Computed values

Ag<sub>2</sub>BrI (space group C2/m) (sheared by +2.4% between the [010] and [100] axes) was studied in SevenNet-l3i5 (machine-learned potential), where its energy relative to the unstrained cell equals 0.278 meV/atom and its shear stress equals 0.137 GPa.
zincblende AlN was studied in PET-OMAD-S+D3(BJ) (machine-learned potential), where its volume equals 10.3 Å³ per atom. In experiments on AlN (P63mc), the volume is 10.43 Å³/atom (diffraction).